Calculated properties

trigonal Mg₂SiO₄ in #164, -3% biaxial strain parallel to (10-10); rigid-ion Morse (force field) (remark: without LO-TO splitting); ω_max(Γ) 913 cm^-1; vs experimental value: unstrained Mg2SiO4 (spinel, Fd-3m): highest zone-centre phonon 837 cm⁻¹ (powder, micro-Raman)
Y3ScCu4 in Im-3m, +1.5% biaxial strain in the (001) plane; PBE; mass per unit volume 5.729 g cm⁻³; mean NN distance 2.987 Å; d_min(Y–first shell) 2.987 Å; first-shell Y bond distance (max.) 2.987 Å; εzz (z normal to the (001) plane) -1.401 %
tetragonal Na₂Ca₂AsSb in #99; HSE06@PBE; calculated band gap 1.5 eV
monoclinic GaAl₂BN₄ in #8; PBE+D3(BJ) (remark: without LO-TO splitting); ω_max(Γ) 904 cm^-1
trigonal ordered Mg₀.₂₅Zn₀.₇₅O in #156; GLLB-SC; conduction-band effective mass 0.30 m_0
rhombohedral ordered PbS₀.₅Se₀.₅ in #166, at 4.5 gigapascals; LAK; atomic volume 27 Å³ per atom
WSSe, sheet, strained -1% along both in-plane axes; PBE; E_vac − E_VBM 5.3 eV
wurtzite CdS in P63mc, -2.4% uniaxial strain along [11-20]; Stillinger-Weber (force field); strain energy per atom 4.852 meV/atom; uniaxial tensile stress (negative in compression) -2.629 GPa
tetragonal PdPtGaAl in #99; PBE; atomic volume 15 Å³ per atom
tetragonal AgInSe₂ in #141; PBEsol; atomic volume 22 Å³ per atom; vs experimental value: AgInSe2 (I-42d): volume 27.27 Å³/atom (diffraction)
laffittite (AgHgAsS₃), (001) biaxial strain, ε∥ = +1%, ε⊥ = 0; PBE+D3; calculated band gap 1.2 eV; vs experimental value: unstrained AgHgAsS3 (Cc): optical gap 1.9 eV (at an unstated temperature)
tetragonal Zr₂GeSiS₂ in #115; PET-OMat-S (machine-learned potential); elastic stiffness coefficient c44 80.63 GPa; ν (Hill average) 0.214; isotropic aggregate VP 6.515 km/s; S-wave velocity of the polycrystalline material 3.929 km/s; θD from the mean sound velocity 498.1 K
SrFe2TiO6 in P4/mmm; LAK; magnetic moment per atom 1.0 Bohr magnetons per atom
2H-SiC in #186, under uniaxial strain of -2.25% in the [11-20] direction, other dimensions fixed; PBEsol; mean NN distance 1.864 Å; d_min(C–first shell) 1.864 Å; first-shell C bond distance (max.) 1.891 Å
hexagonal WN in #186; PBE; N(E) within ~0.2 eV of EF 0.669 states/eV per atom; mean Fermi speed 3.978 10⁵ m/s
orthorhombic CGeSi₄ in #44, under uniaxial strain of -3% in the [100] direction; PBEsol; cell parameter a 3.479 Å; b-axis lattice constant 3.621 Å; length of lattice vector c 15.65 Å; mass per unit volume 3.318 g cm⁻³; mean NN distance 2.155 Å; d_min(Ge–first shell) 2.314 Å
InGa2Al2N5 in R3m, -2.4% biaxial strain in the (11-20) plane; PET-OMat-S (machine-learned potential); strain energy per atom 16.48 meV/atom; average in-plane normal stress (+ tensile, − compressive) -9.154 GPa
LuNbO4 in P-4m2; PBEsol; mass per unit volume 8.467 g cm⁻³; mean NN distance 2.059 Å; cell parameter a 3.526 Å
orthorhombic Cu₃CSe in #38, under uniaxial strain of -0.8% in the [010] direction; PBE; cell parameter a 3.992 Å; b-axis lattice constant 6.085 Å; length of lattice vector c 5.364 Å; mass per unit volume 7.176 g cm⁻³; mean NN distance 2.119 Å; d_min(Cu–first shell) 2.014 Å
4H-Ge; PBEsol; cell parameter a 4.005 Å; length of lattice vector c 13.13 Å; mass per unit volume 5.290 g cm⁻³; mean NN distance 2.451 Å; vs experimental value: a = 3.99, c = 13.107 Å (4-layer polytype, powder X-ray diffraction refinement); Ge (diamond cubic, Fd-3m): density 5.35 g/cm³ (given as specific gravity)
cubic BaTiO₃, strained +3.6% in shear between [001] and [110]; HSE06; calculated band gap 3.0 eV; vs experimental value: unstrained BaTiO3 (Pm-3m): band gap 3.41 eV (thermal gap from high-temperature equilibrium conductivity (above 600 C), conductivity minimum vs PO2)
trigonal Mg₄Ta₂S₉ in #165; PBEsol; orientationally averaged effective hole mass (harmonic average) 0.547 m_0; G_Hill 16.92 GPa; modulus of elasticity (Hill average) 47.20 GPa; elastic stiffness coefficient c11 116.0 GPa; elastic stiffness coefficient c12 59.04 GPa
WC-type MoP, under uniaxial strain of -1% in the [11-20] direction; PBEsol; atomic volume 14 Å³ per atom; vs experimental value: unstrained MoP (P-6m2): volume 14.35 Å³/atom (diffraction)
monoclinic Co₂NiSn₂S₂ in #12, -1.5% biaxial strain parallel to (001); PBE; atomic volume 16 Å³ per atom